Sc5As4Te (Immm), (001) surface by DFT (r2SCAN) → work function 3.5 eV
monoclinic Ag₂HgGeTe₂S₂ (C2) by r2SCAN+rVV10 → bulk modulus 42 GPa
trigonal Fe₇Ni₂ (P-3m1) by DFT (r2SCAN) → largest atomic moment 3.02 μB, magnetisation 2.39 T, size of the spin polarisation at Fermi level 52 %, lead of parallel spins over the best other order 118 meV per magnetic atom
hexagonal CaTiO₃ (P6₃/mmc) by DFT (r2SCAN) → net moment 0.0 μB per atom
hexagonal LiMnP₃O₉ (P-6c2) by r2SCAN+U → net moment 0.0 μB per atom
rhombohedral Bi₈Se₉ (R-3m) by r2SCAN+D4 → energy of formation -0.4 eV per atom [measured: formation enthalpy = -500 kJ/mol, or -0.305 eV/atom (powder, 298 K, EMF of concentration cells)]
Hf2IrN2 (I4/mmm), (001) surface by DFT (PBEsol) → work function 2.4 eV
orthorhombic Zr₃SnO₈ (Cmmm) by DFT (r2SCAN) → density 5.67 g/cm³, energy above competing phases 66 meV/atom, cohesive energy 6.77 eV/atom
zinc-blende BP (F-43m) by hybrid DFT (HSE06) → calculated least direct gap 4.35 eV, density 3.00 g/cm³, energy above competing phases -303 meV/atom [measured: density = 2.966 g/cm³ (diamond-like); BP (F-43m): smallest direct gap = 4.25 eV (film, photo- and electroreflectance)]
trigonal InSiS₃ (P-31m), neutral S vacancy (V_S) by DFT (r2SCAN) → change of the net moment by a vacancy 0.00 μB
orthorhombic Pd₂Se₃ (Pmmn) by vdW-DF3-opt2 → net moment 0.0 μB per atom
rhombohedral TiNb₃O₆ (R-3) by r2SCAN+U → energy to give off O2 9.01 eV per molecule, mass that the first step gives off as O2 5.7 %
monoclinic Zn₁₆Si₁₇Sb₃₁ (C2), nonmagnetic calculation by HSEsol → density 5.17 g/cm³
cubic Pb₈HfTi₇O₂₄ (Pm-3m) by hybrid DFT (HSE06) → density 8.60 g/cm³, energy above competing phases 54 meV/atom
wurtz-stannite Li₂CdSiS₄ by DFT (r2SCAN) → density 2.84 g/cm³, energy above competing phases -31 meV/atom, cohesive energy 3.73 eV/atom [measured: density = 2.88 g/cm³ (orthorhombic, X-ray density)]
BaMn2O4 (P21/m) by r2SCAN+rVV10 → density 5.41 g/cm³, energy above competing phases 32 meV/atom, cohesive energy 5.40 eV/atom
orthorhombic LaSbO₄ (Cmc2₁), nonmagnetic calculation by DFT (r2SCAN) → energy of formation -2.6 eV per atom
La3GeCl3 (I4132) by r2SCAN+rVV10 → net moment 0.0 μB per atom
(10-14)-oriented rhombohedral NaTlO₂ surface (R-3m) by DFT (r2SCAN) → surface energy 0.6 J/m²
Bi2Sn3Te6 (R-3m), (0001) surface by the study of adsorption in HSE06+D4 (starting from r2SCAN's structures) → adsorption energy of O by HSE06+D4 2.11 eV, adsorption energy of S by HSE06+D4 0.77 eV, adsorption energy of O less that of S by HSE06+D4 1.339 eV
orthorhombic Ti₃Ni₂ (Pmmm) by DFT (r2SCAN) → density 6.15 g/cm³, energy above competing phases 52 meV/atom, cohesive energy 4.95 eV/atom, states at Fermi level 0.97 per eV per atom
BaRhBi (C2/m), (100) surface by the study of adsorption in BEEF-vdW (on RPBE's structures) → spread of the adsorption energy of C over BEEF-vdW's ensemble 0.32 eV, spread of the adsorption energy of CH3 over BEEF-vdW's ensemble 0.15 eV, spread of the adsorption energy of C less that of CH3 over BEEF-vdW's ensemble 0.31 eV
monoclinic Ni₅Ir (C2/m) by r2SCAN+rVV10 → shear modulus 110 GPa, Young's modulus 288 GPa
triclinic Ag₂W₂O₇ (P-1), neutral O vacancy (V_O), O-rich chemical potentials by hybrid DFT (HSE06) → defect formation energy 3.7 eV
rhombohedral Pb₇MgSn₂₄Te₃₂ (R3m) by HSEsol → volume 31 Å³ per atom
(001)-oriented tetragonal ZrGeO₄ surface (I4₁/a) by DFT (r2SCAN) (remark: on (001), O next to Zr, H to O and Zr) → barrier to splitting adsorbed H2O in the try's functional 0.38 eV, transition-state energy for splitting H2O in the try's functional -0.62 eV
α-Al₂O₃ (R-3c) by derived from HSE06, and from the study of self-trapping (r2SCAN, with the carrier's self-interaction removed), with any spin-orbit correction → calculated band gap, with any spin-orbit shift, less the depth of the self-trapped hole's level 5.82 eV
hexagonal ScCuSi (P-62m) by DFT (r2SCAN) → energy of formation -0.7 eV per atom
tetragonal Ba₃Sc₂O₇ (I4/mmm) by hybrid DFT (HSE06) → calculated band gap 0.0 eV
CsYCdSe3 (Cmcm), (010) surface by band alignment in G0W0 (on r2SCAN's bands) → ionisation energy by G0W0 4.29 eV, electron affinity by G0W0 at the most stable face 0.55 eV
orthorhombic MgAlSi (Pnma) by RPBE (remark: −2.14 eV and −1.89 eV on other faces) → adsorption energy of O by RPBE -2.10 eV
hexagonal Ti₃GeN₂ (P6₃/mmc), P at infinite dilution by DFT (r2SCAN) → heat of solution of P on N's site 1.13 eV, heat of solution of P on N's site at saturation 2.36 eV, change of volume by one atom of P on N's site 13.4 Å³